Computed values

With r2SCAN+rVV10, we obtain for C₅H₁₁NO₂S in C2/c an E(VB) − E(VB−1) of 0.00 eV.

Calculations on V₂O₃(OH)₃ in P1̄ with r2SCAN+U shifted to the HSE06 gap yield a refractive index in the long-wavelength limit of 2.16, a high-frequency relative permittivity of 4.67, a refractive index at 589 nm of 1.77, a long-wavelength Δn of 0.326, a birefringence value (Δn) at λ = 589 nm of 0.721 and a direct absorption onset at α = 1 μm⁻¹ of 1.50 eV.

With r2SCAN, we obtain for Ni2NbAl in Fm-3m an average volume of nickel atoms by Bader partitioning of 15.7 Å3, an average volume of niobium atoms by Bader partitioning of 13.4 Å3 and an average volume of aluminum atoms by Bader partitioning of 7.8 Å3.

With HSE06, we obtain for CsZnCrCl₆ in P312 a largest unsigned sphere-projected magnetic moment among chromium sites of 2.77 μB.

Calculations on SrZn₂SnGe in I4mm with r2SCAN yield an absolute value of the nuclear quadrupole coupling constant of zinc of 6.53 MHz, a highest NQR transition frequency for Zn of 1.96 MHz, a tin electric field gradient (Vzz) of 11.1 ×10²¹ V/m², a Sn-site field-gradient asymmetry parameter of 0.00, a germanium electric field gradient (Vzz) of 7.02 ×10²¹ V/m² and a Ge-site field-gradient asymmetry parameter of 0.00.

Calculations on Ce₄CmO₁₀ in I4/mmm with r2SCAN yield an energy offset ΔE to the next same-spin valence band of 0.18 eV.

Calculations on Pd5PtCu2 in Pbam with r2SCAN yield an E_f of -0.08 eV per atom.

With r2SCAN, we obtain for ScPd₂InGa₂ in P3̄m1 an imaginary dielectric function ε2 (interband only) at 0.5 eV of 94, an imaginary dielectric function ε2 (interband only) at 0.75 eV of 36, an imaginary dielectric function ε2 (interband only) at 1 eV of 20, an imaginary dielectric function ε2 (interband only) at 1.25 eV of 19, an imaginary dielectric function ε2 (interband only) at 1.5 eV of 23 and an imaginary dielectric function ε2 (interband only) at 2 eV of 13.

With r2SCAN, we obtain for Ba₂Ni₂Sb₂N in C2/m an incompressibility of 52 GPa.

With HSE06, we obtain for BiNiO₃ in R3 a calculated Eg of 0.16 eV. When BiNiO3 (triclinic distorted perovskite, P-1) is measured, the band gap is 1.1 eV (powder, soft X-ray emission and absorption).

With HSE06, we obtain for SiH₂Cl₂ in Fdd2 a calculated Eg of 6.59 eV.

Calculations on Ba3Sr2CaS6 in C2/m with r2SCAN+rVV10 shifted to the HSE06 gap yield a refractive index in the long-wavelength limit of 2.11, a high-frequency relative permittivity of 4.44, a refractive index at 589 nm of 2.20, a long-wavelength Δn of 0.007, a birefringence value (Δn) at λ = 589 nm of 0.010 and a constringence of 16.

Calculations on KNaTcBr₆ in P3̄1c with r2SCAN+rVV10 shifted to the HSE06 gap yield a refractive index in the long-wavelength limit of 1.95, a high-frequency relative permittivity of 3.80, a refractive index at 589 nm of 2.07, a long-wavelength Δn of 0.010, a birefringence value (Δn) at λ = 589 nm of 0.019 and a constringence of 8.3.

With r2SCAN, we obtain for TaRhPd in I4mm a bare intraband plasma frequency ħω_p of 4.04 eV, an unscreened plasma energy (minimum over polarisation directions) of 3.45 eV, a lowest plasmon frequency of 11.55 eV, an αs (opaque sample) of 49 %, a visible light transmittance of a 10 nm film of 24 % and a width of the hyperbolic region of 0.00 eV.

Calculations on La₅Sn₂NTe in P4/mmm with r2SCAN+rVV10 yield a Te 5p electron count per atom (filled states) of 4.5 and a centre of gravity of the occupied Te 5p states with respect to the Fermi energy of -3.69 eV.

With r2SCAN, we obtain for Rb₂BaLaF₈ in I4̄m2 a net magnetic moment μ of 0.08 μB/atom.

Calculations on Hf₂Ni₉Ga in P4/mmm with r2SCAN yield a Ga 4p electron count per atom (filled states) of 2.5 and a centre of gravity of the occupied Ga 4p states with respect to the Fermi energy of -4.31 eV.

With r2SCAN, we obtain for Pt₅Cu₆Zn in Immm a zinc electric field gradient (Vzz) of 5.83 ×10²¹ V/m², a Zn-site field-gradient asymmetry parameter of 0.28, an absolute value of the nuclear quadrupole coupling constant of zinc of 17.2 MHz and a highest NQR transition frequency for Zn of 5.08 MHz.

Calculations on Ba₃Pd₄As₄ in Pmmm with r2SCAN yield an average volume of barium atoms by Bader partitioning of 25.3 Å3, an average volume of palladium atoms by Bader partitioning of 22.3 Å3 and an average volume of arsenic atoms by Bader partitioning of 23.6 Å3.

With r2SCAN+rVV10, we obtain for C₆H₁₄Cl₂N₂O₂Zn in P1̄ a zinc electric field gradient (Vzz) of -1.93 ×10²¹ V/m², a Zn-site field-gradient asymmetry parameter of 0.89, an absolute value of the nuclear quadrupole coupling constant of zinc of 5.69 MHz and a highest NQR transition frequency for Zn of 1.53 MHz.

With r2SCAN+rVV10, we obtain for Hg₂O(NO₃) in P2₁/c a stiffness coefficient c11 of 77.3 GPa, a stiffness coefficient c12 of 46.3 GPa, a stiffness coefficient c13 of 41.2 GPa, a stiffness coefficient c22 of 80.9 GPa, a stiffness coefficient c23 of 42.8 GPa and a stiffness coefficient c33 of 48.5 GPa.

With r2SCAN+rVV10, we obtain for Ca₂Sc₂Sb₂P in I4/mmm a Ca 3d PDOS at EF (states/eV/Ca atom) of 0.40, a Sc 3d PDOS at EF (states/eV/Sc atom) of 1.36, a Sb 5s PDOS at EF (states/eV/Sb atom) of 0.008, a Sb 5p PDOS at EF (states/eV/Sb atom) of 0.063 and a P 3p PDOS at EF (states/eV/P atom) of 0.081.

Calculations on Co₃Ni₇ in Amm2 with r2SCAN yield a magnetization of 1.19 T and a spin polarisation at the Fermi level of -69 %.

With r2SCAN, we obtain for Cr2GeVS6 in R3 a band gap pressure coefficient of 1.2 meV/GPa, a calculated V(dE_g/dV) of -0.11 eV, a calculated change in the smallest direct energy gap per unit volumetric strain of 0.27 eV, a d ln μ/d ln V of the magnetic moment μ of 0.51 and a modulus of hydrostatic compression of 95.1 GPa.

With r2SCAN shifted to the HSE06 gap, we obtain for Pb2ZrTiO6 in Cm a refractive index in the long-wavelength limit of 2.35, a high-frequency relative permittivity of 5.52, a refractive index at 589 nm of 2.44, a long-wavelength Δn of 0.098, a birefringence value (Δn) at λ = 589 nm of 0.116 and a constringence of 21. In the lab, PbZr0.5Ti0.5O3 (alloy, P4mm) shows a refractive index of 2.54 (film, ellipsometry at 633 nm). In the lab, PbZr0.5Ti0.5O3 (perovskite, P4mm) shows an electronic permittivity of 5.64 (film, spectroscopic ellipsometry).

Calculations on NbO₂ in Pbca with r2SCAN yield an E_f of -2.74 eV per atom. In experiments on NbO2 (I41/a), the formation enthalpy is -799.3 kJ/mol (298 K).

Calculations on NaAcF₄ in P4/mmm with r2SCAN yield an average Bader charge of Na of 0.92 e, an average Bader charge of Ac of 2.47 e and an average Bader charge of F of -0.85 e.

Calculations on LaAuZn₂ in Cmcm with r2SCAN yield an absolute value of the nuclear quadrupole coupling constant of zinc of 8.04 MHz and a highest NQR transition frequency for Zn of 2.36 MHz.

Calculations on Ba2Ag4InGe3 in P-4m2 with r2SCAN yield a Ba 5p electron count per atom (filled states) of 6.0, a centre of gravity of the occupied Ba 5p states with respect to the Fermi energy of -13.41 eV, an Ag 4d electron count per atom (filled states) of 9.8, a centre of gravity of the occupied Ag 4d states with respect to the Fermi energy of -4.97 eV, an In 5s electron count per atom (filled states) of 1.4 and a centre of gravity of the occupied In 5s states with respect to the Fermi energy of -5.29 eV.

With r2SCAN, we obtain for K2BaNb2O7 in I4/mmm an average Bader charge of K of 0.85 e, an average Bader charge of Ba of 1.58 e, an average Bader charge of Nb of 2.83 e and an average Bader charge of O of -1.28 e.

With r2SCAN, we obtain for Ni₅CuSi₃ in P6₃/mcm a copper electric field gradient (Vzz) of -1.71 ×10²¹ V/m², a Cu-site field-gradient asymmetry parameter of 0.00, an absolute value of the nuclear quadrupole coupling constant of copper of 9.10 MHz, a highest NQR transition frequency for Cu of 4.55 MHz, a silicon electric field gradient (Vzz) of 3.41 ×10²¹ V/m² and a Si-site field-gradient asymmetry parameter of 0.12.

With HSE06, we obtain for LiZr2(PO4)3 in P21/c a calculated Eg of 6.29 eV.